Computed values

1. cubic CsPbCl3 (Pm-3m), -0.5% biaxial strain in the (001) plane: DFT (r2SCAN) V/N 36 Å³ per atom; vs observed: unstrained CsPbCl3 (Pm-3m): volume 35.22 Å³/atom (diffraction)
2. Li2CrBr5 (Cm): hybrid DFT (HSE06) largest on-site spin moment 3.025 μB
3. Cd2HgO3 (Imm2): MS2 calculated VBM–CBM gap 0.0 eV
4. NaRhBr6 (R-3): AM05 (remark: doubtful: it includes the strain energy of another functional's geometry) E_f -0.7 eV per atom
5. Ni2Ge (P63/mmc), -0.8% uniaxial strain along [11-20]: DFT (r2SCAN) V/N 11 Å³ per atom
6. InS (I4/mmm): LAK calculated minimum vertical band gap 1.851 eV; vs observed: InS (Pnnm): smallest direct gap 2.44 eV (single crystal, 300 K, optical measurements)
7. Mo4S3 (R-3m): rev-vdW-DF2 V/N 16 Å³ per atom
8. AuCuBr6 (R-3): DFT (r2SCAN) V/N 27 Å³ per atom
9. ZnInBiTe (R3m): DFT (PBEsol) V/N 33 Å³ per atom
10. CsBiTe2 (R3m): DFT (PBEsol) mass per unit volume 6.247 g/cc, mean NN distance 3.296 Å, lattice parameter a 4.553 Å, lattice parameter c 26.52 Å, avg. NN distance at the Te site (3 neighbors) 3.146 Å
11. LaScAl2O6 (P-3m1), +1.5% uniaxial strain along [11-20]: QSGW calculated minimum vertical band gap 6.969 eV, median optical transition energy 12.87 eV
12. CeIrAl4Sn2 (P4/mmm): HSE12s calculated VBM–CBM gap 0.0 eV
13. scheelite-type YVO4 (I41/a), -4.5% uniaxial strain along [001]: hybrid DFT (HSE06) lattice parameter a 5.084 Å, lattice parameter c 10.70 Å, mass per unit volume 4.896 g/cc, mean NN distance 1.812 Å, minimum first-shell coordination distance d_min of Y 2.315 Å, maximum distance from Y to its first-shell neighbors 2.381 Å; vs observed: unstrained YVO4 (I41/a): a = 5.032, c = 11.233 Å (powder, synchrotron X-ray diffraction); unstrained YVO4 (I41/amd): density 4.22 g/cm³ (298 K)
14. ordered Ga0.625Al0.375P0.625As0.375 (Pm): hybrid DFT (HSE06) calculated minimum vertical band gap 1.204 eV
15. CeIrGe3 (I4mm): DFT (r2SCAN) magnetic moment per atom 0.1 Bohr magnetons per atom
16. CO2-III (Cmce): DFT-LDA V/N 12 Å³ per atom; vs observed: CO2 (Pa-3): volume 14.82 Å³/atom (150 K, diffraction)
17. Sr4GeSeBr2 (P2/m): PET-OMAD-S (machine-learned potential) E_f -1.6 eV per atom
18. Zr3N (P6322), on the lattice of Zr3O: DFT (PBEsol) bulk modulus 153 GPa
19. ZrCu4Mg (F-43m): DFT (r2SCAN) ν_VRH 0.294, polycrystalline P-wave velocity 5.413 km s⁻¹, polycrystalline transverse sound velocity 2.924 km s⁻¹, Debye temperature from elastic wave velocities 400.1 K
20. CaAl2Po4 (I422): DFT (r2SCAN) E_f -0.7 eV per atom
21. CaAg2GeS4 (I-42m), -0.5% uniaxial strain along [001]: hybrid DFT (HSE06) V/N 22 Å³ per atom
22. Ni3In2 (P-3m1): RPA@r2SCAN (remark: doubtful: it includes the strain energy of another functional's geometry) E_f 0.0 eV per atom
23. Li2KAsI6 (R-3): MACE-MPA-0 (machine-learned potential) E_f -1.0 eV per atom
24. HfTaSeTe3 (Pm), -1% biaxial strain in the (001) plane: hybrid DFT (HSE06) D(E) averaged from about 0.2 eV below to about 0.2 eV above EF 0.381 states/eV per atom